compound  symmetry  system  theory  remark  top zone-centre optical mode [cm-1]  experiment
Ag4Zn2Si2Se3S5  P1  +4.5% uniaxial strain along [100], other dimensions held  DFT-PBEsol  without LO-TO splitting  476  -
Fe5NiGa2  I4/mmm  -3% biaxial strain in the (100) plane  DFT-PBEsol  without LO-TO splitting  353  -
Sn₂PtS₃Se₃  Cm, No. 8  +1% biaxial strain parallel to (001)  rVV10  without LO-TO splitting  296  -
AlB2-type NbB₂  P6/mmm, No. 191  -  DFT-HSE06  without LO-TO splitting  819  -
AuCrO₂  P6₃/mmc, No. 194  -  DFT-r2SCAN  not the ground state; without LO-TO splitting  684  -
ZrCu2Cd  Fm-3m  on the lattice of ZrCu2Ga  DFT-r2SCAN  without LO-TO splitting  234  -
Nb₄Au  Fmmm, No. 69  -  PET-OMAD-S (machine-learned potential)  without LO-TO splitting  201  -
antiperovskite Sr3PbO  Pm-3m  -  DFT-r2SCAN  without LO-TO splitting  244  -
MnNi₂  Fd3̄m, No. 227  -  PET-OMat-S (machine-learned potential)  not the ground state; without LO-TO splitting  408  -
YScCTe  P-6m2  -  DFT-PBEsol  without LO-TO splitting  467  -
RbIO₃  R3m, No. 160  -  DFT (LDA)  without LO-TO splitting  649  -
ZnBiI  Cmcm, No. 63  -1.6% uniaxial strain parallel to [001]  r2SCAN+D3(BJ)  without LO-TO splitting  191  -
ε-Ag3Sn  Pmmn  -0.75% uniaxial strain along [010]  DFT-r2SCAN  without LO-TO splitting  152  -
MgScCu₂  Fm3̄m, No. 225  -  HSEsol  without LO-TO splitting  278  -
MgLa₂Al  Fm3̄m, No. 225  constrained to the MgY₂Al lattice  DFT (LDA)  without LO-TO splitting  252  -
PtCuAl₂  I4/mmm, No. 139  -  PET-OMat-S (machine-learned potential)  doubtful: it relaxed to a cell whose proportions differ from the given one's by over 8%; without LO-TO splitting  298  -
MnAlGe  I4mm  on the lattice of MnAlSi  DFT-r2SCAN  without LO-TO splitting  445  -
MgCdHg₂Se₄  I4̄2m, No. 121  -0.8% uniaxial strain parallel to [100]  DFT-HSE06  without LO-TO splitting  271  -
Ba3CaO4  Cmmm  -  DFT-r2SCAN  without LO-TO splitting  441  -
β-Si₃N₄  -  shear strain of +2.25% between the [0001] and [11̄00] directions  DFT-PBEsol  without LO-TO splitting  1040  unstrained Si3N4 (P63/m): highest zone-centre phonon 1047 cm⁻¹ (Raman)
Hf₂NbBi  P4/mmm, No. 123  -  DFT-PBEsol  without LO-TO splitting  197  -
Pb₄MgS₃Se₂  I4mm, No. 107  constrained to the Pb₄CdS₃Se₂ lattice  DFT-PBEsol  without LO-TO splitting  263  -
LuTaO4  P2/c  +2.4% uniaxial strain along [010]  DFT-HSE06  without LO-TO splitting  828  -
AuCd₂InS₄  I4̄2m, No. 121  -  HISS  without LO-TO splitting  331  -